Calculated properties

Co8Al in I4/mmm, spins alternating (001) planes / PBEsol / density of states within about 0.4 eV of the Fermi level: 2.096 states/eV per atom / largest spin moment on one atom: 0.000 μB / energy relative to the ferromagnetic start: 130.3 meV per Co atom
CuGa2PS2 in I-4m2 / AM05 / energy of formation: -0.5 eV per atom
Ag9Cu in C2/m, +2% uniaxial strain along [001] / GFN1-xTB (tight binding) / volume: 19 Å³ per atom
HfGaB4 in Immm / MACE-MPA-0 (machine-learned potential) / energy of formation: -0.3 eV per atom
RhSi in C2/m / PET-OMat-S (machine-learned potential) / volume: 13 Å³ per atom [measured: RhSi (P21/c): volume = 13.04 Å³/atom (diffraction)]
NaIn2TiCl6 in R-3 / HSE06 / largest spin moment on one atom: 0.892 μB
Mg3Y3RhCuZn in P-62c, +1.12% shear strain between [1-100] and [11-20] / PBEsol / density of states within about 0.4 eV of the Fermi level: 0.719 states/eV per atom / energy relative to the unstrained cell: 0.209 meV/atom / shear stress: 0.276 GPa
21H-SiC in P3m1 / GFN1-xTB (tight binding) / mean electron mass: 0.69 electron masses [measured: SiC (α, P63mc): electron mass = 0.6 m_e (averaged effective mass)]
RbZnInCl6 in P312, on the lattice of CsZnInCl6 / PBEsol / calculated smallest direct gap: 3.648 eV
SiO2 in Cc, +0.75% equibiaxial strain in (001) / r2SCAN / mean electron mass: 0.56 electron masses [measured: SiO2 (amorphous): electron mass = 0.5 m_e (film, tunnelling effective mass, thermally grown thin oxide, Fowler-Nordheim tunnelling)]
Ti4FeCu3 in P4/mmm / PBEsol / elastic constant C13: 146.4 GPa / elastic constant C33: 173.3 GPa / elastic constant C44: 59.28 GPa / largest spin moment on one atom: 0.500 μB / Poisson's ratio (Hill average): 0.386 / longitudinal speed of sound in a polycrystal: 5.555 km/s
AgIn in P6/mmm / MS1 / energy of formation: 0.0 eV per atom
Mo4S3 in R-3m / r²SCAN+rVV10 / volume: 16 Å³ per atom
NaH in P63mc, at the lattice parameters of AgH / PBEsol / mean distance to the nearest neighbour: 1.913 Å / mean distance from the Na site to its 4 nearest neighbours: 1.920 Å
SrZnF4 in I41/a, +1.5% equibiaxial strain in (100) / PBEsol / volume: 14 Å³ per atom [measured: unstrained SrZnF4 (I41/a): volume = 14.42 Å³/atom (diffraction)]
YWO4 in Cmmm, biaxially strained by +3% in the (010) plane, cell otherwise fixed / SevenNet-l3i5 (machine-learned potential) / energy relative to the unstrained cell: 35.09 meV/atom / mean in-plane stress, positive in tension: 12.81 GPa